{"formula": "SnPbCs4Se6", "sg": "Cm, monoclinic", "case": "ε_biax = +3% in the (001) plane, all other strains zero", "xc": "HSE06@PBE", "computed smallest valence-to-conduction band gap at the same k-point [eV]": 1.928}
{"formula": "ordered Mg0.5Zn0.5O", "sg": "Pmm2, orthorhombic", "xc": "r²SCAN+D3(BJ)", "computed smallest valence-to-conduction band gap at the same k-point [eV]": 2.066, "experiment": "Mg0.5Zn0.5O (alloy, P63mc): band gap 4.5 eV (film)"}
{"formula": "GaIn3Te2Se2", "sg": "P3m1, trigonal", "xc": "r2SCAN meta-GGA", "computed smallest valence-to-conduction band gap at the same k-point [eV]": 0.425}
{"formula": "Mo2W2S3Te5", "sg": "Pm, monoclinic", "case": "(001)-plane biaxial strain: -3.6%", "xc": "PBE0@PBE", "computed smallest valence-to-conduction band gap at the same k-point [eV]": 1.635}
{"formula": "SnZrBa2O6", "sg": "P4/mmm, tetragonal", "xc": "r2SCAN meta-GGA", "computed smallest valence-to-conduction band gap at the same k-point [eV]": 3.232, "experiment": "BaZr0.5Sn0.5O3 (alloy, Pm-3m): band gap 4.2 eV (UV-vis diffuse reflectance at room temperature)"}
{"formula": "AlB7N8", "sg": "P-6m2", "case": "at 1 GPa", "xc": "HSE06@PBE", "computed smallest valence-to-conduction band gap at the same k-point [eV]": 4.062}
{"formula": "SbSI", "sg": "Pnma", "case": "+1.5% shear strain between [010] and [100]", "xc": "HSE06@PBE", "computed smallest valence-to-conduction band gap at the same k-point [eV]": 2.322, "experiment": "unstrained SbSI (paraelectric, Pnma): smallest direct gap 1.88 eV (along c, 298 K, E parallel to c, absorption edge)"}
{"formula": "caesium dichloroiodide", "sg": "R-3m, rhombohedral", "xc": "GGA-PBE", "computed smallest valence-to-conduction band gap at the same k-point [eV]": 2.198}
{"formula": "ordered In0.5Al0.5N", "sg": "P3m1, trigonal", "case": "under 1.5 GPa", "xc": "B3LYP", "computed smallest valence-to-conduction band gap at the same k-point [eV]": 2.454, "experiment": "In0.5Al0.5N (alloy, wurtzite, P63mc): optical gap 2.56 eV (film, sputtered on sapphire, degenerate n-type 10^20-10^21 cm-3, Burstein-Moss shifted)"}
{"formula": "ordered Hf0.5Zr0.5O2", "sg": "P-4m2, tetragonal", "case": "(100)-plane biaxial strain: +1.2%", "xc": "GGA-PBE", "computed smallest valence-to-conduction band gap at the same k-point [eV]": 4.335}
{"formula": "Na2La2Si3O10", "sg": "I4/mmm", "case": "-0.8% biaxial strain in the (001) plane", "xc": "r²SCAN+D3(BJ)", "computed smallest valence-to-conduction band gap at the same k-point [eV]": 4.209}
{"formula": "Bi2Mg2Sr", "sg": "P-3m1, trigonal", "xc": "GGA-PBE", "computed smallest valence-to-conduction band gap at the same k-point [eV]": 0.415}
{"formula": "BC2N", "sg": "P2221, orthorhombic", "case": "under uniaxial strain of +1% in the [001] direction", "xc": "HSE06@PBE", "computed smallest valence-to-conduction band gap at the same k-point [eV]": 3.494}
{"formula": "LiBaP", "sg": "P-6m2", "case": "on the lattice of LiBaAs", "xc": "GGA-PBE", "computed smallest valence-to-conduction band gap at the same k-point [eV]": 0.746}
{"formula": "Si2O3H2", "sg": "R-3", "case": "+2.4% uniaxial strain along [0001], other dimensions held", "xc": "HSE06@PBE", "computed smallest valence-to-conduction band gap at the same k-point [eV]": 8.304}
{"formula": "lanthanum tantalate", "sg": "Cmmm, orthorhombic", "xc": "GGA-PBE", "computed smallest valence-to-conduction band gap at the same k-point [eV]": 2.806}
{"formula": "Al3Y2BN6", "sg": "P3m1, trigonal", "xc": "GGA-PBEsol", "computed smallest valence-to-conduction band gap at the same k-point [eV]": 1.665}
{"formula": "galena (lead sulphide)", "xc": "GW (G0W0@PBE)", "computed smallest valence-to-conduction band gap at the same k-point [eV]": 0.813, "experiment": "smallest direct gap 0.41 eV (rocksalt, 300 K)"}
{"formula": "HfTiO4", "sg": "I41/amd", "case": "on the lattice of HfSiO4", "xc": "PBE0", "computed smallest valence-to-conduction band gap at the same k-point [eV]": 6.514}
{"formula": "NaSbSeTe", "case": "2D sheet", "xc": "r²SCAN+D3(BJ)", "computed smallest valence-to-conduction band gap at the same k-point [eV]": 0.325}
{"formula": "SnZrS2Se2", "sg": "P3m1, trigonal", "xc": "PBE+D3(BJ)", "computed smallest valence-to-conduction band gap at the same k-point [eV]": 1.258}
{"formula": "PbMg4SiO8", "sg": "F-43m, cubic", "xc": "mBJ", "computed smallest valence-to-conduction band gap at the same k-point [eV]": 3.198}
{"formula": "yttrium niobate", "sg": "P-4m2, tetragonal", "case": "under 3 GPa", "xc": "HSE06@PBE", "computed smallest valence-to-conduction band gap at the same k-point [eV]": 4.263, "experiment": "YNbO4 (C2/c) at ambient pressure: band gap 4.1 eV (powder, absorption edge and luminescence excitation)"}
{"formula": "matlockite-type SrFBr", "case": "+3.6% [001]/[110] shear strain", "xc": "HSE06@PBE", "computed smallest valence-to-conduction band gap at the same k-point [eV]": 6.365}
{"formula": "AlScGa2O6", "sg": "P1, triclinic", "case": "(100)-plane biaxial strain: +1%", "xc": "PBE0+D3(BJ)-ATM", "computed smallest valence-to-conduction band gap at the same k-point [eV]": 5.746}
{"formula": "ordered SnS1.5Se0.5", "sg": "P3m1, trigonal", "case": "+1.5% [11-20]/[1-100] shear strain", "xc": "HSE06@PBE", "computed smallest valence-to-conduction band gap at the same k-point [eV]": 1.740}
{"formula": "Ge4SSe2Te", "sg": "Pm, monoclinic", "xc": "PBE0@PBE", "computed smallest valence-to-conduction band gap at the same k-point [eV]": 1.773}
{"formula": "ZrHfSr2O6", "sg": "C2/m, monoclinic", "xc": "GGA-PBEsol", "computed smallest valence-to-conduction band gap at the same k-point [eV]": 3.897}
{"formula": "ordered In0.5Ga0.5P", "sg": "P3m1, trigonal", "case": "ε_biax = +1.6% in the (0001) plane, all other strains zero", "xc": "GW (G0W0@LDA)", "computed smallest valence-to-conduction band gap at the same k-point [eV]": 0.842, "experiment": "unstrained In0.5Ga0.5P (alloy, F-43m): band gap 1.9 eV (298 K, direct, random alloy (disordered Ga/In))"}
{"formula": "cubic perovskite caesium germanium chloride", "xc": "HSE06@PBE", "computed smallest valence-to-conduction band gap at the same k-point [eV]": 1.393}
{"formula": "Si3CO8", "sg": "C2/m", "case": "at 12 GPa", "xc": "GGA-PBE", "computed smallest valence-to-conduction band gap at the same k-point [eV]": 3.038}
{"formula": "PdRbCsIBr5", "sg": "Imm2, orthorhombic", "xc": "GGA-PBEsol", "computed smallest valence-to-conduction band gap at the same k-point [eV]": 0.246}